Computed values

Task: estimate the WC result for rhombohedral thallium arsenic selenide (Tl$_3$AsSe$_3$) (R3m) (+2% biaxial strain in the (10-10) plane).
Answer: volume 28.9 Å³ per atom
When unstrained Tl3AsSe3 (R3m) is measured, the volume is 28.50 Å³/atom (diffraction).

Task: estimate the PBE result for tetragonal Al2 O6 Sn1 Sr1 (P4/mmm).
Answer: density of states within about 0.2 eV of the Fermi level 0.234 states/eV per atom

Task: estimate the PET-OMat-S (machine-learned potential) result for hexagonal Au1 In3 Ni4 (P$\bar{6}$m2) (remark: without LO-TO splitting).
Answer: highest zone-center phonon frequency 243 cm⁻¹

Q: What does PBE give for SrPbTi2O6 (I4mm) (-1.5% uniaxial strain along [100])?
A: The lattice constant c is 9.198 Å, the density is 5.977 g/cm³, the mean distance to the nearest neighbour is 1.999 Å, the shortest distance from O to its first shell of neighbours is 1.765 Å, the longest distance from O to its first shell of neighbours is 1.972 Å and the mean transverse strain is 2.278 %.

Task: estimate the TPSS result for AlB3N3As (Pmm2) (remark: doubtful: it includes the strain energy of another functional's geometry).
Answer: formation energy -0.33 eV per atom

Task: estimate the PBE+D3(BJ) result for GaTe (P63mc).
Answer: lattice constant a 4.079 Å, lattice constant c 33.16 Å, density 5.487 g/cm³, mean distance to the nearest neighbour 2.563 Å and shortest distance from Ga to another atom 2.447 Å
In experiments on GaTe (monoclinic, C2/m), the density is 5.44 g/cm³.

Task: estimate the PBE result for ZrNbCN (P4mm).
Answer: lattice constant a 3.220 Å, lattice constant c 18.18 Å, density 7.407 g/cm³, mean distance to the nearest neighbour 2.248 Å, shortest distance from N to its first shell of neighbours 2.233 Å and longest distance from N to its first shell of neighbours 2.333 Å

Q: What does PBEsol give for trigonal Ga9 La2 Sc1 (P$\bar{3}$m1)?
A: The density of states within about 0.4 eV of the Fermi level is 0.452 states/eV per atom.

Q: What does PBE+rVV10L give for rorisite (CaFCl) (P4/nmm)?
A: The calculated band gap is 5.63 eV.

Task: estimate the PBEsol result for CePdGa6 (P4/mmm) (-3% biaxial strain in the (100) plane, other dimensions held).
Answer: energy relative to the unstrained cell 24.64 meV/atom and mean in-plane stress, positive in tension -7.788 GPa

Task: estimate the MACE-MPA-0 (machine-learned potential) result for Mo2NbN3 (P-6) (-1.5% uniaxial strain along [0001]).
Answer: volume 11.0 Å³ per atom

Q: What does PBE give for hexagonal Al1 C1 Nb1 Ti1 (P$\bar{6}$m2) (+2% uniaxial strain along [0001])?
A: The density of states within about 0.2 eV of the Fermi level is 0.340 states/eV per atom.

Task: estimate the PBE result for Pd3CuSn4 (P-3m1) (on the lattice of Au3CuSn4).
Answer: density of states within about 0.2 eV of the Fermi level 0.568 states/eV per atom

Q: What does LDA give for tetragonal O4 Ti1 W1 (I$\bar{4}$m2) (+1.5% biaxial strain in the (001) plane)?
A: The volume is 10.7 Å³ per atom.

Q: What does PET-OMat-S+D3(BJ) (machine-learned potential) give for YAl5N6 (P3m1) (+4.5% biaxial strain in the (11-20) plane)?
A: The energy relative to the unstrained cell is 49.79 meV/atom and the mean in-plane stress, positive in tension is 14.95 GPa.

Q: What does BLYP give for rhombohedral Co1 Ni3 Si8 (R$\bar{3}$m)?
A: The density of states within about 0.4 eV of the Fermi level is 0.228 states/eV per atom.

Task: estimate the PET-OMat-S (machine-learned potential) result for rhombohedral Co3 Fe1 S8 (R$\bar{3}$).
Answer: volume 13.7 Å³ per atom

Task: estimate the WC result for NaCl-type rubidium bromide.
Answer: volume 40.5 Å³ per atom
Measurements on it find a volume of 40.65 Å³/atom (diffraction).

Q: What does rVV10 give for trigonal Ge2 Sb1 Sc1 Te5 (P3m1) (on the lattice of Ge2SbAlTe5) (remark: doubtful)?
A: The mean electron effective mass is 0.53 electron masses.

Q: What does PBE give for RbNaF2 (R-3m) (on the lattice of CsNaF2)?
A: The lowest optical phonon at the zone centre (negative if imaginary) is 42.94 cm⁻¹, the mean electronic relative permittivity is 1.960, the long-wavelength refractive index (mean over directions) is 1.400 and the birefringence (extraordinary less ordinary index) is -0.001.

Q: What does PBEsol give for monoclinic Cd1 Mg1 O3 Zn1 (Cm)?
A: The shortest distance from Zn to its first shell of neighbours is 1.962 Å and the longest distance from Zn to its first shell of neighbours is 1.989 Å.

Q: What does PBEsol give for trigonal Al1 Ga5 N6 (P3m1) (-1% uniaxial strain along [11-20])?
A: The lattice constant a is 3.169 Å, the lattice constant c is 15.49 Å, the density is 5.702 g/cm³, the mean distance to the nearest neighbour is 1.926 Å, the shortest distance from N to its first shell of neighbours is 1.895 Å and the longest distance from N to its first shell of neighbours is 1.957 Å.

Q: What does SevenNet-l3i5 (machine-learned potential) give for rhombohedral Au6 Hg1 Sn1 (R$\bar{3}$m)?
A: The elastic constant C11 is 112.3 GPa, the elastic constant C12 is 102.6 GPa, the elastic constant C13 is 93.28 GPa, the elastic constant C33 is 121.7 GPa and the elastic constant C44 is -1.11 GPa.

Task: estimate the PBE result for cubic Au1 Ni3 (Pm$\bar{3}$m).
Answer: formation energy 0.08 eV per atom

Task: estimate the PBEsol result for Ti2NbVO8 (Cmm2).
Answer: density of states within about 0.4 eV of the Fermi level 0.392 states/eV per atom, spin polarisation near the Fermi level 73.76 % and largest spin moment on one atom 1.147 μB

Task: estimate the PBEsol result for SrNb2O6 (P4/mmm) (+0.75% biaxial strain in the (001) plane) (remark: doubtful).
Answer: hole mass (harmonic mean over directions) 1.428 m_e

Q: What does LAK give for BaHF (F-43m)?
A: The calculated smallest direct gap is 3.975 eV.

Task: estimate the PET-OMAD-S (machine-learned potential) result for cubic magnesium telluride (MgTe) (Fm$\bar{3}$m).
Answer: longitudinal speed of sound in a polycrystal 4.372 km/s, transverse speed of sound in a polycrystal 2.509 km/s and elastic Debye temperature 281.0 K

Q: What does PBE give for orthorhombic Nb1 Ru4 Ta2 Ti1 (Cmmm)?
A: The longest distance from Ru to its first shell of neighbours is 3.307 Å.

Task: estimate the vdW-DF-cx result for orthorhombic Nb1 Pt2 (Immm).
Answer: volume 15.6 Å³ per atom
When it is measured, the volume is 15.60 Å³/atom (diffraction).

Q: What does WC give for CaCo2Se4 (Fd-3m)?
A: The calculated smallest direct gap is 0.618 eV.

Task: estimate the r²SCAN result for trigonal Al10 Ta1 W1 (P312) (-2.4% uniaxial strain along [11-20]) (remark: doubtful).
Answer: density of states within about 0.4 eV of the Fermi level 0.263 states/eV per atom